Mg₆RuIn₂ in P-62m by MACE-MPA-0 (machine-learned potential) -> formation energy per atom -0.09 eV per atom
Hf₂Pt₂GeSn in R3m by r2SCAN+D3(BJ)-ATM (remark: without LO-TO splitting) -> ω_max(Γ) 193 1/cm
NaK3S2 in P-4m2 by r²SCAN -> atomic volume 31.3 Å³ per atom
Ti₂SnN in R-3m by LAK -> DOS near E_F (about ±0.2 eV) 0.758 states/eV per atom, Fermi-surface average of v_F 3.743 10⁵ m/s
ScAl₂In₃Se₆ in Cm by MACE-MPA-0 (machine-learned potential) -> K_0 38 GPa
LuTiNO₂ in I2₁2₁2₁, at the lattice parameters of LaTiNO₂ by HSE06 -> mean nearest-neighbour (NN) spacing 2.078 Å, Lu-site bond length averaged over the 5 nearest neighbours 2.333 Å
Cs₅K₃S₂Se₂ in Cm, +2.4% [100] uniaxial strain by PBEsol -> min. optical phonon freq. at Γ (imag. as negative) 35.17 1/cm, average high-frequency dielectric constant 3.543, isotropically averaged refractive index n(λ → ∞) 1.882
In₃AlN₃As in Cm, at the lattice parameters of Ga₃AlN₃As by PBEsol (remark: without LO-TO splitting) -> ω_max(Γ) 859 1/cm
La₂PdCuGe₂ in P-6m2, under 3 GPa pressure by r2SCAN+SOC -> DOS near E_F (about ±0.2 eV) 0.532 states/eV per atom
ScCo₂Pb in Fm-3m by PET-OMat-S (machine-learned potential) -> polycrystalline longitudinal sound velocity 4.779 km/s, polycrystalline shear wave velocity 2.651 km/s, elastic-constant Debye temperature T_D 350.9 K
Cd₄MgZnSe₅Te in Cm, -3% equibiaxial strain in (001) by LDA -> calculated direct band gap 0.457 eV
Mg2NiN2 in C2/m, +3% biaxial strain in the (001) plane by M06-SX (remark: doubtful) -> calculated E_gap 0.91 eV
CaCuTeF in P4/nmm, +0.75% equibiaxial strain in (001) by SevenNet-0 (machine-learned potential) (remark: without LO-TO splitting) -> ω_max(Γ) 256 1/cm
SrMgCu₂Ag₂ in P-3m1 by HSE12s -> calculated E_gap 0.00 eV
Y₃PdAg₂ in P4/mmm by PET-OMat-S (machine-learned potential) -> G_VRH 20.13 GPa, isotropic Young's modulus in the Voigt–Reuss–Hill (VRH) scheme 55.02 GPa, elastic constant C11 82.86 GPa, elastic constant C12 57.99 GPa, elastic constant C13 62.82 GPa, elastic constant C33 87.04 GPa
Li2CdSiSe4 in I-4, -2.4% uniaxial strain along [100] by r²SCAN -> ΔE vs. the undeformed cell 1.286 meV atom⁻¹, tension-positive uniaxial stress -0.690 GPa
GaAl2P3 in I-4m2, +1.2% uniaxial strain along [001] by SOGGA11-X (remark: doubtful: the pseudopotential, basis or grid may have caused an error) -> calculated E_gap 4.07 eV
MgZnRb₂F₆ in Fm-3m by HSE06 -> m_e* 0.50 m₀
Pd₃In in Pm-3m by r²SCAN (remark: doubtful) -> Fermi-surface average of v_F 3.740 10⁵ m/s
Mg2ScZrAu2Cu2 in P-4m2 by r²SCAN -> phonon-limited in-plane resistivity ρ_ab at room temperature 31.94 μΩ·cm, c-axis ρ_e-ph at room temperature 27.68 μΩ·cm, electron-phonon coupling constant λ 0.595, electronic MFP λ_e (T = 300 K) 4.261 nm
K₂MgGeTe₄ in I-42m by SCAN (remark: doubtful: it includes the strain energy of another functional's geometry) -> formation energy per atom -0.81 eV per atom
Ca₄SeTe₃ in Cmmm, -3% [010] uniaxial strain by r²SCAN -> atomic volume 30.2 Å³ per atom
MnIn in Pm-3m by v2-sregTM (remark: not the ground state) -> magnetic moment 1.75 μ_B/atom
chalcopyrite silver gallium selenide in I-42d by HSE06 (remark: doubtful: it includes the strain energy of another functional's geometry) -> formation energy per atom -0.58 eV per atom [measured: formation enthalpy = -239.4 kJ/mol, or -0.6203 eV/atom (298 K, EMF)]
anatase-type tin dioxide by HSE06 -> atomic volume 13.5 Å³ per atom [measured: SnO2 (P42/mnm): volume = 11.91 Å³/atom (diffraction)]
K₂CdThS₄ in P2/m by r²SCAN -> atomic volume 26.6 Å³ per atom
LaNi₂Ga in R-3m by TPSS -> DOS near E_F (about ±0.2 eV) 0.790 states/eV per atom, Fermi-surface average of v_F 3.667 10⁵ m/s
GeSi3 in P2/m, -1.5% biaxial strain in the (010) plane, other dimensions held by r²SCAN -> ΔE vs. the undeformed cell 6.980 meV atom⁻¹, average in-plane stress (tensile positive) -3.706 GPa
HfAlC₂ in P4/mmm by PET-OMAD-S (machine-learned potential) -> elastic constant C44 73.20 GPa, ν (Hill average) 0.280, polycrystalline longitudinal sound velocity 6.505 km/s, polycrystalline shear wave velocity 3.594 km/s, elastic-constant Debye temperature T_D 532.1 K
Sc₃CoPd₂Ag₃Zn₃ in Imm2 by HSE12s -> atomic volume 16.9 Å³ per atom
LiMg₂NTe in P4/mmm by revTPSS -> calculated E_gap 1.01 eV
NbW₂Mo₅ in I4/mmm by PET-OMAD-S (machine-learned potential) -> formation energy per atom -0.04 eV per atom